crystal, symmetry, case, theory, remark, calculated band gap [eV], expt.
WMoS3Se, Cm, -, DFT (LDA), -, 0.81, -
Sn3GeSe8, "P-3m1, #164", "nanosheet, 1-layer-thick film", HSE03, -, 0.87, -
Si5C3Ge2, "C2, #5", "(100) surface, 11.4 Å thick film", DFT-PBEsol, "doubtful: the cells may differ in a second way, such as a distortion that only some of them made, so their differences needn't come from the stated change", 0.29, -
In4GaPAs4, "I-4m2, #119", -, DFT-HSE06, -, 0.74, -
CdI2-type SnSe2, -, "nanosheet, 2-layer stack", HSEsol, -, 1.26, bulk SnSe2 (P-3m1): band gap = 1.02 eV
BiTaS2Se2, Cm, "sheet, 1 layer", DFT (LDA), -, 0.00, -
2H-CuScO2, "P63/mmc, #194", "(11-20) surface, 8.0 Å thick film", DFT-PBEsol, -, 2.10, bulk CuScO2 (phase not stated): optical gap = 3.3 eV
InSbTe3, -, nanosheet, DFT-PBE, -, 0.00, -
V2RuCoGe2, Pmn21, -, DFT (LDA), -, 0.00, -
SrTe, -, "(001) film, about 13 Å thick, with Ba for the outermost Sr", HSE06@PBE, -, 2.34, -
KMgSb, "P4/nmm, #129", "(100) surface, 19.4 Å thick film", HSE06@PBE, -, 1.59, -
CSi3, Fmm2, -, DFT-PBE, -, 0.00, -
HfPdSi, "Pnma, #62", -, HSE03, -, 0.00, -
Al2SeS, "Pmn21, #31", "(100) surface, 5.6 Å thick film", PBE0@PBE, -, 1.98, -
hexagonal CsMgCl3, -, "(11-20) surface, 7.4 Å thick film", DFT-PBEsol, -, 5.23, bulk CsMgCl3 (P63/mmc): band gap = 8.5 eV
rutile GeO2, -, -, DFT-PBEsol, -, 1.56, band gap = 4.68 eV (rutile)